DFT results

- MgTiZn$_2$ in Fm$\bar{3}$m: PET-MAD-S 1.6 (machine-learned potential) Voigt–Reuss–Hill shear modulus 36.35 GPa, E$_{VRH}$ 94.26 GPa, elastic tensor component C$_{11}$ 101.4 GPa, elastic tensor component C$_{12}$ 65.11 GPa, elastic tensor component C$_{44}$ 57.73 GPa, ν (Hill average) 0.296
- C$_2$IKN$_2$ in C2/m: PBEsol Voigt–Reuss–Hill shear modulus 3.98 GPa, E$_{VRH}$ 10.69 GPa, ν (Hill average) 0.343, speed of sound (longitudinal, polycrystalline) 2.623 km/s, aggregate shear-wave velocity V$_S$ 1.282 km/s, Debye temperature (elastic) 146.8 K
- AlGaSb$_2$ in Pca2$_1$: PBEsol Voigt–Reuss–Hill shear modulus 29.66 GPa, E$_{VRH}$ 74.82 GPa, ν (Hill average) 0.261, empirically predicted hardness H$_V$ 4.478 GPa, speed of sound (longitudinal, polycrystalline) 4.126 km/s, aggregate shear-wave velocity V$_S$ 2.345 km/s [expt.: Al0.5Ga0.5Sb (alloy, F-43m): Knoop hardness 335 kgf/mm² (polycrystal)]
- Sc2IrNi3 in R-3m: PET-OMat-S (machine-learned potential) Voigt–Reuss–Hill shear modulus 64.95 GPa, E$_{VRH}$ 171.1 GPa, elastic tensor component C$_{11}$ 240.3 GPa, elastic tensor component C$_{12}$ 111.9 GPa, elastic tensor component C$_{13}$ 108.5 GPa, elastic tensor component C$_{33}$ 266.1 GPa
- PbSn$_3$Ti$_{12}$ in Imm2: PET-MAD-S 1.6 (machine-learned potential) Voigt–Reuss–Hill shear modulus 28.47 GPa, E$_{VRH}$ 78.18 GPa, highest Γ-point phonon frequency of the simulation cell 270.6 cm-1, enthalpy of mixing ΔH$_{mix}$ from the Cmcm end members Ti$_3$Sn and Ti$_3$Pb 4.692 meV atom⁻¹, ν (Hill average) 0.373, speed of sound (longitudinal, polycrystalline) 4.652 km/s
- Co$_5$Ni$_2$Rh in Pmmn: PET-OMat-S (machine-learned potential) Voigt–Reuss–Hill shear modulus 89.55 GPa, E$_{VRH}$ 227.4 GPa, ν (Hill average) 0.270, speed of sound (longitudinal, polycrystalline) 5.481 km/s, aggregate shear-wave velocity V$_S$ 3.077 km/s, Debye temperature (elastic) 454.3 K
- Cl$_2$SiSr$_3$ in Immm: PBEsol Voigt–Reuss–Hill shear modulus 16.63 GPa, E$_{VRH}$ 40.92 GPa, ν (Hill average) 0.231, speed of sound (longitudinal, polycrystalline) 3.762 km/s, aggregate shear-wave velocity V$_S$ 2.226 km/s, Debye temperature (elastic) 236.7 K
- AlGa$_3$InSb$_5$ in Cm: PBEsol Voigt–Reuss–Hill shear modulus 27.93 GPa, E$_{VRH}$ 70.54 GPa, ν (Hill average) 0.263, empirically predicted hardness H$_V$ 4.217 GPa, speed of sound (longitudinal, polycrystalline) 4.029 km/s, aggregate shear-wave velocity V$_S$ 2.285 km/s
- Al$_2$As$_3$Ga$_3$PSb in C2: MACE-MPA-0+D3(BJ) (machine-learned potential) Voigt–Reuss–Hill shear modulus 34.44 GPa, E$_{VRH}$ 89.81 GPa, highest Γ-point phonon frequency of the simulation cell 406.8 cm-1, enthalpy of mixing ΔH$_{mix}$ from the Imm2 end members Ga$_3$Al$_2$P$_4$Sb and Ga$_3$Al$_2$As$_4$Sb 0.898 meV atom⁻¹, ν (Hill average) 0.304, empirically predicted hardness H$_V$ 5.200 GPa
- CaRb$_2$SSe$_3$Zn$_2$ in Cm: HSE06 Voigt–Reuss–Hill shear modulus 15.79 GPa, E$_{VRH}$ 39.39 GPa, enthalpy of mixing ΔH$_{mix}$ from the C2/m end members Rb$_2$CaZn$_2$Se$_4$ and Rb$_2$CaZn$_2$S$_4$ 9.521 meV atom⁻¹, ν (Hill average) 0.248, speed of sound (longitudinal, polycrystalline) 3.413 km/s, aggregate shear-wave velocity V$_S$ 1.976 km/s
- Cd$_2$MgS$_6$Zn$_3$ in P31m: MACE-MPA-0 (machine-learned potential) Voigt–Reuss–Hill shear modulus 22.69 GPa, E$_{VRH}$ 60.36 GPa, highest Γ-point phonon frequency of the simulation cell 341.4 cm-1, enthalpy of mixing ΔH$_{mix}$ from the P3m1 end members MgZnS$_2$ and CdZnS$_2$ -0.804 meV atom⁻¹, ν (Hill average) 0.330, speed of sound (longitudinal, polycrystalline) 4.791 km/s
- Al$_2$As$_3$Ga$_3$P$_2$ in C2: PBEsol Voigt–Reuss–Hill shear modulus 44.68 GPa, E$_{VRH}$ 112.2 GPa, ν (Hill average) 0.256, empirically predicted hardness H$_V$ 6.747 GPa
- Sc3Se2S2 in C2/m: PET-OMAD-S (machine-learned potential) Voigt–Reuss–Hill shear modulus 42.41 GPa, E$_{VRH}$ 103.8 GPa, ν (Hill average) 0.224, speed of sound (longitudinal, polycrystalline) 5.363 km/s, aggregate shear-wave velocity V$_S$ 3.198 km/s, Debye temperature (elastic) 385.6 K
- Hf4InC2As in P-6m2: PET-MAD-S 1.6 (machine-learned potential) Voigt–Reuss–Hill shear modulus 102.0 GPa, E$_{VRH}$ 245.9 GPa, elastic tensor component C$_{11}$ 260.6 GPa, elastic tensor component C$_{12}$ 53.88 GPa, elastic tensor component C$_{13}$ 77.33 GPa, elastic tensor component C$_{33}$ 328.5 GPa
- CdHg$_4$Te$_5$ in I$\bar{4}$: PET-MAD-S 1.6 (machine-learned potential) Voigt–Reuss–Hill shear modulus 9.16 GPa, E$_{VRH}$ 25.45 GPa, elastic tensor component C$_{11}$ 48.23 GPa, elastic tensor component C$_{12}$ 31.10 GPa, elastic tensor component C$_{13}$ 35.46 GPa, elastic tensor component C$_{33}$ 42.99 GPa [expt.: Hg0.8Cd0.2Te (alloy, F-43m): Young's modulus 48.1 GPa (single crystal, (111) face, Bridgman-grown)]
- CdSn$_4$Te$_5$ in I4: PET-OMAD-S (machine-learned potential) Voigt–Reuss–Hill shear modulus 20.21 GPa, E$_{VRH}$ 52.33 GPa, elastic tensor component C$_{11}$ 92.46 GPa, elastic tensor component C$_{12}$ 28.53 GPa, elastic tensor component C$_{13}$ 7.93 GPa, elastic tensor component C$_{33}$ 109.0 GPa
- SrPt3Si2 in P6/mmm: PET-OMAD-S (machine-learned potential) Voigt–Reuss–Hill shear modulus 55.22 GPa, E$_{VRH}$ 147.0 GPa, elastic tensor component C$_{11}$ 201.3 GPa, elastic tensor component C$_{12}$ 87.22 GPa, elastic tensor component C$_{13}$ 117.4 GPa, elastic tensor component C$_{33}$ 296.9 GPa
- Ag$_2$AlY$_3$ in P4/mmm: PET-OMAD-S (machine-learned potential) Voigt–Reuss–Hill shear modulus 29.27 GPa, E$_{VRH}$ 76.40 GPa, elastic tensor component C$_{11}$ 88.00 GPa, elastic tensor component C$_{12}$ 52.55 GPa, elastic tensor component C$_{13}$ 54.74 GPa, elastic tensor component C$_{33}$ 88.23 GPa
- Be2CuGaSe4 in I-42m: PET-OMAD-S (machine-learned potential) Voigt–Reuss–Hill shear modulus 39.05 GPa, E$_{VRH}$ 99.22 GPa, elastic tensor component C$_{11}$ 106.0 GPa, elastic tensor component C$_{12}$ 53.34 GPa, elastic tensor component C$_{13}$ 55.60 GPa, elastic tensor component C$_{33}$ 107.5 GPa
- O$_6$Ru$_2$Zn in P4$_2$/mnm: MACE-MPA-0 (machine-learned potential) Voigt–Reuss–Hill shear modulus 61.88 GPa, E$_{VRH}$ 166.6 GPa, elastic tensor component C$_{11}$ 204.9 GPa, elastic tensor component C$_{12}$ 150.8 GPa, elastic tensor component C$_{13}$ 154.2 GPa, elastic tensor component C$_{33}$ 347.5 GPa
- PdSbSr in I4$_1$md: SevenNet-l3i5 (machine-learned potential) Voigt–Reuss–Hill shear modulus 14.56 GPa, E$_{VRH}$ 40.41 GPa, elastic tensor component C$_{11}$ 72.55 GPa, elastic tensor component C$_{12}$ 43.91 GPa, elastic tensor component C$_{13}$ 56.10 GPa, elastic tensor component C$_{33}$ 96.65 GPa
- In3GaAl4Sb8 in Pm: MACE-MPA-0 (machine-learned potential) Voigt–Reuss–Hill shear modulus 21.22 GPa, E$_{VRH}$ 55.14 GPa, ν (Hill average) 0.299, empirically predicted hardness H$_V$ 3.204 GPa, speed of sound (longitudinal, polycrystalline) 3.913 km/s, aggregate shear-wave velocity V$_S$ 2.094 km/s
- HfMoZnZr in P4mm: MACE-MPA-0 (machine-learned potential) Voigt–Reuss–Hill shear modulus 52.96 GPa, E$_{VRH}$ 138.0 GPa, elastic tensor component C$_{11}$ 209.9 GPa, elastic tensor component C$_{12}$ 85.43 GPa, elastic tensor component C$_{13}$ 83.03 GPa, elastic tensor component C$_{33}$ 145.6 GPa
- Bi$_6$O$_8$S in R$\bar{3}$: PBEsol Voigt–Reuss–Hill shear modulus 24.46 GPa, E$_{VRH}$ 58.69 GPa, elastic tensor component C$_{11}$ 79.34 GPa, elastic tensor component C$_{12}$ 12.28 GPa
- Pt2Ag3 in I4/mmm: EAM (force field) Voigt–Reuss–Hill shear modulus 47.39 GPa, E$_{VRH}$ 128.6 GPa, elastic tensor component C$_{11}$ 273.6 GPa, elastic tensor component C$_{12}$ 103.4 GPa, elastic tensor component C$_{13}$ 125.4 GPa, elastic tensor component C$_{33}$ 150.5 GPa
- Mo$_3$Ta$_2$ in P4/mmm: MACE-MPA-0 (machine-learned potential) Voigt–Reuss–Hill shear modulus 90.27 GPa, E$_{VRH}$ 245.0 GPa, elastic tensor component C$_{11}$ 488.9 GPa, elastic tensor component C$_{12}$ 181.0 GPa, elastic tensor component C$_{13}$ 183.0 GPa, elastic tensor component C$_{33}$ 495.2 GPa
- HgS in C2: PET-MAD-S 1.6+D3(BJ) (machine-learned potential) Voigt–Reuss–Hill shear modulus 13.95 GPa, E$_{VRH}$ 35.85 GPa, ν (Hill average) 0.285
- BaScTe$_3$ in C2/m: PET-OMAD-S+D3(BJ) (machine-learned potential) Voigt–Reuss–Hill shear modulus 15.80 GPa, E$_{VRH}$ 41.05 GPa, ν (Hill average) 0.299, speed of sound (longitudinal, polycrystalline) 3.134 km/s, aggregate shear-wave velocity V$_S$ 1.678 km/s, Debye temperature (elastic) 173.2 K
- GdO$_3$Sc in P2$_1$/m: rigid-ion Morse (force field) Voigt–Reuss–Hill shear modulus 46.64 GPa, E$_{VRH}$ 118.0 GPa, ν (Hill average) 0.265, speed of sound (longitudinal, polycrystalline) 5.007 km/s, aggregate shear-wave velocity V$_S$ 2.832 km/s, Debye temperature (elastic) 386.4 K [expt.: GdO3Sc (Pnma): longitudinal speed of sound 6.567 km/s, transverse speed of sound 3.554 km/s]
- Co$_5$Fe$_3$SnTa$_3$ in Cm: PET-OMat-S (machine-learned potential) Voigt–Reuss–Hill shear modulus 76.55 GPa, E$_{VRH}$ 198.9 GPa, highest Γ-point phonon frequency of the simulation cell 358.1 cm-1, enthalpy of mixing ΔH$_{mix}$ from the R3m end members Ta$_3$Fe$_8$Sn and Ta$_3$Co$_8$Sn 2.413 meV atom⁻¹, ν (Hill average) 0.299, speed of sound (longitudinal, polycrystalline) 4.741 km/s
- Al$_3$Mo$_5$ in I4/mcm: EAM (force field) Voigt–Reuss–Hill shear modulus 77.30 GPa, E$_{VRH}$ 204.8 GPa, elastic tensor component C$_{11}$ 340.7 GPa, elastic tensor component C$_{12}$ 140.9 GPa, elastic tensor component C$_{13}$ 128.9 GPa, elastic tensor component C$_{33}$ 283.7 GPa
- B$_8$C$_4$SSe$_3$ in C2: MACE-MPA-0 (machine-learned potential) Voigt–Reuss–Hill shear modulus 124.8 GPa, E$_{VRH}$ 310.3 GPa, highest Γ-point phonon frequency of the simulation cell 794.3 cm-1, enthalpy of mixing ΔH$_{mix}$ from the I$\bar{4}$2d end members B$_2$CS and B$_2$CSe 5.612 meV atom⁻¹, ν (Hill average) 0.243, speed of sound (longitudinal, polycrystalline) 9.375 km/s